Calculated properties

According to WC, trigonal Ga2SbB3N6 [P3m1] has a density of states N(E) averaged over approximately E_F ± 0.4 eV of 0.139 states/eV per atom.
At the PW91 level, trigonal Sb4AlGaN3P3 [P3m1] (with the lattice vectors of In4AlGaN3P3) shows a density of states N(E) averaged over approximately E_F ± 0.4 eV of 0.294 states/eV per atom.
According to LDA, TiMo2Co2Si3 [Cmcm] (at 6 GPa) has a density of states N(E) averaged over approximately E_F ± 0.4 eV of 0.506 states/eV per atom.
According to LDA, orthorhombic BaFe2OS2 [Pmmn] has a density of states N(E) averaged over approximately E_F ± 0.4 eV of 0.941 states/eV per atom, a spin polarization near E_F of -17.81 % and a largest on-site spin moment of 2.936 μB. In the lab, BaFe2OS2 (Pmmn) shows an ordered moment of 3.17 μB (for Fe, 1.8 K, neutron powder diffraction).
According to GGA-PBE, orthorhombic FeMnPtNi [Pmmm] ((001) in-plane biaxial strain of +2%) has a density of states N(E) averaged over approximately E_F ± 0.4 eV of 0.806 states/eV per atom and a largest on-site spin moment of 3.591 μB.
According to GGA-PBEsol, orthorhombic Pt7Si4 [Imm2] (under 2 GPa pressure) has a density of states N(E) averaged over approximately E_F ± 0.4 eV of 0.321 states/eV per atom.
At the LDA level, NbWMo2S8 [Cm] (-2.4% uniaxial strain along [010]) (remark: doubtful: the average over energy may be far from the value at the Fermi level itself, and can even change the other way) shows a density of states N(E) averaged over approximately E_F ± 0.4 eV of 0.243 states/eV per atom.
According to rev-vdW-DF2, ZrSiCSn [P3m1] (on the lattice of PbSiCSn) has a density of states N(E) averaged over approximately E_F ± 0.4 eV of 0.596 states/eV per atom.
At the LDA level, monoclinic As4SeO [Pc] shows a density of states N(E) averaged over approximately E_F ± 0.4 eV of 0.315 states/eV per atom.
At the GGA-PBE level, monoclinic HfNbTi2O8 [Cm] ((001) in-plane biaxial strain of +1.5%) (remark: doubtful) shows a density of states N(E) averaged over approximately E_F ± 0.4 eV of 0.354 states/eV per atom.
According to WC, orthorhombic CuAl5 [Pmmn] (under 1.5 GPa pressure) has a density of states N(E) averaged over approximately E_F ± 0.4 eV of 0.391 states/eV per atom.
According to GGA-PBE, RuCo4Si10 [C2/m] (+0.75% uniaxial strain along [010]) has a density of states N(E) averaged over approximately E_F ± 0.4 eV of 0.345 states/eV per atom, a ΔE vs. the undeformed cell of 0.408 meV/atom and a longitudinal stress in uniaxial tension (+) or compression (−) of 1.349 GPa.
According to rSCAN, fct CoPt (NSP calculation) has a density of states N(E) averaged over approximately E_F ± 0.4 eV of 2.114 states/eV per atom.
According to LDA, trigonal Ge2C [P3m1] has a density of states N(E) averaged over approximately E_F ± 0.4 eV of 0.155 states/eV per atom.
According to r²SCAN, hexagonal TiOs2 [P63/mmc] has a density of states N(E) averaged over approximately E_F ± 0.4 eV of 0.958 states/eV per atom.
At the r²SCAN level, hexagonal SrZrRu6Si4 [P6/mmm] (under 8 GPa pressure) shows a density of states N(E) averaged over approximately E_F ± 0.4 eV of 0.757 states/eV per atom.